Calculated properties

| formula | space group | case | functional | remark | result |
|---|---|---|---|---|---|
| K4PbO3 | P-1 | - | DFT-r2SCAN | - | formation energy -1.35 eV/atom |
| La2DyCuS5 | Cmc21 | - | DFT-PBE | - | theoretical density 5.54 g/cc; energy above the lowest-energy combination of other phases 0 meV per atom; density of states at the Fermi level 0.05 per eV per atom |
| LaCuTe | Pnma | - | DFT-r2SCAN | - | V/N 27.7 A^3/atom |
| LiTa2S4 | P-3m1 | - | DFT-r2SCAN | - | V/N 17.7 A^3/atom |
| NdMnO3 | Pnma | - | r2SCAN+U fit to orders, mean field | - | mean-field Curie temperature from energy mapping 265 K |
| Ca2Cu2In | P4/mbm | - | DFT-r2SCAN | - | formation energy -0.24 eV/atom |
| Fr4Sn2S5 | Cmc21 | - | DFT-r2SCAN | - | calculated band gap Eg 2.48 eV |
| RbTlTe | P31m | - | r2SCAN+rVV10 | - | bulk elastic modulus 20 GPa |
| AcPdSb | F-43m | - | r2SCAN+rVV10 | - | theoretical density 8.86 g/cc; energy above the lowest-energy combination of other phases 109 meV per atom; cohesive energy per atom 4.84 eV/atom |
| Sr3CaTa2O9 | P-3m1 | - | r2SCANh | - | formation energy -3.29 eV/atom |
| AuTeS | P-1 | - | r2SCAN+D4 | - | formation energy 0.05 eV/atom |
| Ba2Tb2(CN2)5 | Cmcm | - | DFT-HSE06 | 4f levels left out | calculated band gap Eg 4.07 eV |
| LaBi2O4Cl | P4/mmm | pH: 7 | a Pourbaix diagram (r2SCAN+rVV10, with tabulated energies of ions and oxides) | - | Gibbs free energy relative to the stable Pourbaix phases at 1.23 V and pH 7 0.05 eV/atom; atomic fraction lost to dissolution or gas evolution at pH 7 and 1.23 V (excluding O and H) 50 %; Pilling–Bedworth ratio for the O-containing solids formed at pH 7 and 1.23 V 0.6 |
| NaTlS | P21/m | - | r2SCAN+rVV10 | - | theoretical density 5.69 g/cc; cohesive energy per atom 3.02 eV/atom |
| Sr2Bi2Sn3I10 | R-3m | - | r2SCAN+rVV10 | - | theoretical density 5.21 g/cc; energy above the lowest-energy combination of other phases 27 meV per atom; cohesive energy per atom 2.93 eV/atom |
| Sr2BC2N2(CN) | Cm | - | DFT-PBEsol | - | V/N 16.3 A^3/atom |